Simulation summary

With SCAN, we obtain for Pb$_{\mathrm{Sn}}$ in D019 Ti$_{3}$Sn in P6$_{3}$/mmc, no. 194 (1 out of 6) a density of states N(E) averaged over approximately E$_{F}$ ± 0.4 eV of 1.137 states/eV per atom.
With rev-vdW-DF2, we obtain for Ge$_{\mathrm{In}}$ in Sc$_{3}$In$_{2}$Al in P4/mmm, no. 123 (1 out of 8) a density of states N(E) averaged over approximately E$_{F}$ ± 0.4 eV of 0.851 states/eV per atom.
With r2SCAN, we obtain for Pb substituting for Mg (next to 3 Mg, 3 Sn and 8 Y) in Mg3Y4Sn in R-3m (1 in 12) a density of states N(E) averaged over approximately E$_{F}$ ± 0.4 eV of 0.674 states/eV per atom.
With r2SCAN-L, we obtain for Ti$_{4}$PbSn in Amm2, no. 38 a density of states N(E) averaged over approximately E$_{F}$ ± 0.4 eV of 0.953 states/eV per atom.
Calculations on AuInBi in P3m1 with LDA yield a density of states N(E) averaged over approximately E$_{F}$ ± 0.4 eV of 0.405 states/eV per atom.
Calculations on Vac$_{\mathrm{Pt}}^{0}$ (5-fold site) in Zr$_{2}$RuPt$_{3}$Si$_{4}$ in P-4m2, no. 115 (30 atoms/cell) with r2SCAN+D3(BJ)-ATM yield a density of states N(E) averaged over approximately E$_{F}$ ± 0.4 eV of 0.307 states/eV per atom.
With r2SCAN, we obtain for LaRu$_{2}$SiP in Fmm2, no. 42 a density of states N(E) averaged over approximately E$_{F}$ ± 0.4 eV of 0.386 states/eV per atom.
With LDA, we obtain for a neutral F vacancy in Hg2NbF6 in P-31m (27-atom cell) a density of states N(E) averaged over approximately E$_{F}$ ± 0.4 eV of 0.039 states/eV per atom.
Calculations on Rh$_{3}$Cu$_{3}$S$_{8}$ in R-3m, no. 166 with mTASK yield a density of states N(E) averaged over approximately E$_{F}$ ± 0.4 eV of 0.599 states/eV per atom.
With MS0, we obtain for MgLa$_{4}$Zn in P4/mmm, no. 123 a density of states N(E) averaged over approximately E$_{F}$ ± 0.4 eV of 1.160 states/eV per atom.
Calculations on Al$_{\mathrm{Sn}}$ in In$_{2}$SnBi$_{2}$ in C2/m, no. 12 (with 25% aluminum) with BEEF-vdW (remark: doubtful) yield a density of states N(E) averaged over approximately E$_{F}$ ± 0.4 eV of 0.467 states/eV per atom.
Calculations on ZrTi$_{3}$Pt$_{4}$Pd$_{8}$ in I4/mmm, no. 139 with HSE06 (remark: doubtful: the average over energy may be far from the value at the Fermi level itself, and can even change the other way) yield a density of states N(E) averaged over approximately E$_{F}$ ± 0.4 eV of 0.344 states/eV per atom.
With HSE06, we obtain for Ta4TiPt3 in Cmmm a density of states N(E) averaged over approximately E$_{F}$ ± 0.4 eV of 0.505 states/eV per atom.
With PBEsol, we obtain for Vac$_{\mathrm{Rh}}^{0}$ in Rh$_{2}$PtSn in P4/mmm, no. 123 (32 atoms/cell) a density of states N(E) averaged over approximately E$_{F}$ ± 0.4 eV of 0.889 states/eV per atom.
With vdW-DF-cx, we obtain for Rh$_{4}$Al in I4/m, no. 87 a density of states N(E) averaged over approximately E$_{F}$ ± 0.4 eV of 0.971 states/eV per atom.
With PBEsol, we obtain for Vac$_{\mathrm{Y}}^{0}$ (site 3 of 3) in LaY$_{5}$Al$_{4}$ in P4/mmm, no. 123 (40 atoms/cell) a density of states N(E) averaged over approximately E$_{F}$ ± 0.4 eV of 0.740 states/eV per atom.
With optB88-vdW, we obtain for spinel MgV$_{2}$O$_{4}$ in Fd-3m, no. 227 (remark: not the ground state) a density of states N(E) averaged over approximately E$_{F}$ ± 0.4 eV of 0.607 states/eV per atom, a spin polarization ratio near the Fermi energy of 85.13 % and a max. atomic spin moment m$_{s}$ of 1.802 Bohr magnetons. In the lab, MgV2O4 (Fd-3m) shows an ordered moment of 0.47 μB (for V, the component along c, at a low temperature, by neutron diffraction, on a single crystal).
With r2SCAN, we obtain for a neutral Al vacancy in BiRu2AlO6 in R3 (40-atom cell) a density of states N(E) averaged over approximately E$_{F}$ ± 0.4 eV of 0.355 states/eV per atom, a spin polarization ratio near the Fermi energy of -70.71 %, a net magnetic moment of the simulation cell (spin only) of 11 Bohr magnetons and a max. atomic spin moment m$_{s}$ of 0.987 Bohr magnetons.
With r2SCAN+D3(BJ)-ATM, we obtain for ZrTi4VN6 in P1 a density of states N(E) averaged over approximately E$_{F}$ ± 0.4 eV of 0.432 states/eV per atom.
With r2SCAN+rVV10, we obtain for Vac$_{\mathrm{Ti}}^{0}$ in Ti$_{6}$Sn$_{2}$O in P-3m1, no. 164 (27 atoms/cell) a density of states N(E) averaged over approximately E$_{F}$ ± 0.4 eV of 0.916 states/eV per atom.
With HSE06, we obtain for Ru$_{\mathrm{Fe}}$ (site 2 of 3) in Fe$_{4}$Co$_{3}$NiB$_{4}$ in Amm2, no. 38 (1 out of 12) (remark: doubtful: the cell isn't fully relaxed) a density of states N(E) averaged over approximately E$_{F}$ ± 0.4 eV of 0.264 states/eV per atom, a spin polarization ratio near the Fermi energy of -8.58 %, a net magnetic moment of the simulation cell (spin only) of 47.58 Bohr magnetons and a max. atomic spin moment m$_{s}$ of 3.115 Bohr magnetons.
With r2SCAN+SOC, we obtain for Ir$_{\mathrm{Ru}}^{0}$ in TiRuIrSn in I-4m2, no. 119 (32 atoms/cell) a density of states N(E) averaged over approximately E$_{F}$ ± 0.4 eV of 0.335 states/eV per atom.
Calculations on a neutral Zr vacancy in Sc2Zr2Ag in I4/mmm (25-atom cell) with r2SCAN+D3(BJ)-ATM yield a density of states N(E) averaged over approximately E$_{F}$ ± 0.4 eV of 1.140 states/eV per atom.
With vdW-DF3-opt1, we obtain for C40 NbGe$_{2}$ a density of states N(E) averaged over approximately E$_{F}$ ± 0.4 eV of 0.359 states/eV per atom.
Calculations on La$_{2}$YSbP in Pmc2$_{1}$, no. 26 with revTPSS yield a density of states N(E) averaged over approximately E$_{F}$ ± 0.4 eV of 0.817 states/eV per atom.
Calculations on Ta$_{2}$Pd$_{9}$Te in P4/mmm, no. 123 with PBEsol yield a density of states N(E) averaged over approximately E$_{F}$ ± 0.4 eV of 0.490 states/eV per atom.
With HSE06, we obtain for Pb substituting for Sc (next to 5 Bi and 1 Sb) in Sc4SbBi3 in P2/c (12.5% Pb) a density of states N(E) averaged over approximately E$_{F}$ ± 0.4 eV of 0.226 states/eV per atom.
With MS1, we obtain for BaLa$_{5}$S$_{8}$ in I-4, no. 82 a density of states N(E) averaged over approximately E$_{F}$ ± 0.4 eV of 0.606 states/eV per atom.
Calculations on Zr$_{\mathrm{Ta}}$ in TaNbSi in Fmmm, no. 69 (1 out of 12) with HSE06 yield a density of states N(E) averaged over approximately E$_{F}$ ± 0.4 eV of 0.466 states/eV per atom.
Calculations on Ta4IrCo in P4/mcc with HSE06 yield a density of states N(E) averaged over approximately E$_{F}$ ± 0.4 eV of 0.651 states/eV per atom.
With rMS-RPBEl, we obtain for CaW2B6 in Immm a density of states N(E) averaged over approximately E$_{F}$ ± 0.4 eV of 0.273 states/eV per atom.
With r2SCAN, we obtain for a neutral Sn vacancy in Cu3Sn in I4/mmm (32-atom cell) (remark: doubtful) a density of states N(E) averaged over approximately E$_{F}$ ± 0.4 eV of 0.230 states/eV per atom.